Compound	Symmetry	Functional	Remark	Mean atomic volume [A^3/atom]	measured
monoclinic Al2Si2O7	C2/c	rigid-ion Morse (force field)	-	10.3	-
cubic Mg4AgAu3	Im-3m	GGA-PBEsol	-	17.3	-
Co	Fm-3m	MEAM (force field)	-	11.1	volume = 11.13 Å³/atom (diffraction)
cubic mercuric telluride	F-43m	PBE+D3	-	35.0	volume = 33.50 Å³/atom (diffraction)
nickeline (nickel monoarsenide)	-	GGA-PBEsol	-	13.9	volume = 14.07 Å³/atom (diffraction)
monoclinic zinc germanium dinitride	P2_1/c	GGA-PBEsol	-	11.9	ZnGeN2 (Pna21): volume = 11.40 Å³/atom (diffraction)
WGe2	I4/mmm	optB86b-vdW	-	15.2	-
tetragonal RuCuAl2	P4/mmm	GGA-PBEsol	-	13.0	-
NiCu2	Immm	GGA-PBEsol	-	10.9	-
ilmenite-type magnesium metastannate	-	CHGNet 0.3.0 (machine-learned potential)	-	11.8	-
monoclinic Al3In2P3Sb2	Cm	GGA-PBE	-	26.9	-
monoclinic In3AlGaN2As3	Cm	GGA-PBE	-	20.8	-
rhombohedral GaAl3O6	R3	SevenNet-l3i5 (machine-learned potential)	-	9.1	-
Mn2Sb	P4/nmm	PET-OMat-S (machine-learned potential)	not the ground state	16.8	volume = 18.17 Å³/atom (diffraction)
trigonal WMoSe3S	P3m1	PBE+D3(BJ)	-	19.1	-
Hg3ZnSe2Te2	Cm	r²SCAN	-	30.6	-
monoclinic Ta2Nb4HgSn	Pm	GGA-PBE	-	18.7	-
In2Ga3As5	Imm2	MACE-MPA-0 (machine-learned potential)	-	26.1	-
rock-salt YP	Fm-3m	WC	-	22.0	volume = 22.57 Å³/atom (diffraction)
tetragonal RhCuAl4	I422	GGA-PBE	-	15.3	-
monoclinic Ta3Nb3PN5	C2	GGA-PBE	-	11.8	-
orthorhombic Zr2Ti2CrN5	Immm	GGA-PBEsol	-	10.3	-
BiSbS2Te	Cm	PBE+D3(BJ)	-	27.1	-
Si2As3PO14	P1	GGA-PBEsol	-	10.4	-
orthorhombic MgSn3O4	Amm2	MACE-MPA-0+D3(BJ) (machine-learned potential)	-	17.5	-
NiPdPt4Ge3	Pm	GGA-PBE	-	15.4	-
Na4MoWO8	F-43m	GGA-PBE	-	14.0	-
hexagonal HfZr	P-6m2	GGA-PBEsol	-	22.1	-
Zr3CN2	Immm	GGA-PBE	-	12.5	-
rock-salt ZrN	Fm-3m	GGA-PBEsol	-	11.8	volume = 11.99 Å³/atom (diffraction)
monoclinic Zn2InGaAl2O8	C2/m	DFT-LDA	-	10.2	-
GeSi3	Pmn21	GGA-PBEsol	-	20.6	-